r²SCAN predicts that RhNiZn2 (space group Fm-3m) has a ΔHf of -0.4 eV/atom. BEEF-vdW predicts that hafnium tritelluride (space group P21/m) has an average volume per atom of 31 Å^3/atom. LDA predicts that scrutinyite (plumbic oxide) (remark: doubtful: it relaxed to a cell whose proportions differ from the given one's by over 8%) has an average volume per atom of 13 Å^3/atom. Measurements on PbO2 (Pbcn) find a volume of 13.49 Å³/atom (diffraction). LDA gives NbW2Si6 (space group C222) a ΔHf of -0.5 eV/atom. LAK predicts that rocksalt zirconium(III) nitride (-2.4% biaxial strain in the (111) plane, other dimensions held) has an average DOS within approximately ±0.2 eV of the Fermi level of 0.314 states/eV per atom, an average vF of 10.47 10⁵ m/s, a ΔE vs. the undeformed cell of 27.18 meV per atom and a mean biaxial stress (tension positive) of -15.25 GPa. GGA-PBEsol predicts that the strontium scandium hafnium oxide SrSc2HfO6 (space group R3) has a me* of 1.39 m_0. BEEF-vdW predicts that TiMoSiGe3 (space group C2) (-2.25% biaxial strain in the (010) plane, other dimensions held) has an average DOS within approximately ±0.2 eV of the Fermi level of 0.442 states/eV per atom, a ΔE vs. the undeformed cell of 20.52 meV per atom and a mean biaxial stress (tension positive) of -9.989 GPa. r²SCAN+rVV10 predicts that SnWS4 (space group Cm) has a ΔHf of -0.4 eV/atom. r²SCAN+D3(BJ) gives 2H-tungsten(IV) selenide (+1% uniaxial strain along [11-20]) an average lateral strain of -0.190 %. LDA predicts that FeAlO4 (space group P21/c) (on the lattice of RuAlO4) has a magnetic moment per atom of 0.5 μB/atom. r²SCAN predicts that CsVS2 (space group C2/c) has an average volume per atom of 32 Å^3/atom. MS-B86bl predicts that the Cu-In compound Cu3In (space group P63/mmc) has an average DOS within approximately ±0.2 eV of the Fermi level of 0.306 states/eV per atom. GGA-PBEsol gives Mg7S2Se2Te3 (space group C2/m) (remark: doubtful) a me* of 0.26 m_0. GGA-PBEsol predicts that cesium hexafluorotitanate(IV) (space group P-3m1) has an average volume per atom of 18 Å^3/atom. In the lab, it shows a volume of 18.59 Å³/atom (295 K, diffraction). r²SCAN gives the barium manganese germanide BaMnGe (space group P4/nmm) (-2% biaxial strain in the (100) plane) an average DOS within approximately ±0.2 eV of the Fermi level of 0.564 states/eV per atom, a degree of spin polarisation around EF of 1.98 %, a max. atomic spin moment ms of 4.123 μB, a ΔE vs. the undeformed cell of 4.113 meV per atom and a mean biaxial stress (tension positive) of -1.111 GPa. Experimentally, unstrained BaMnGe (P4/nmm) has an ordered moment of 3.7 μB (powder, for Mn, neutron diffraction). GGA-PBEsol gives BiFr4AsSb4 (space group Fmm2) a ΔHf of -0.3 eV/atom.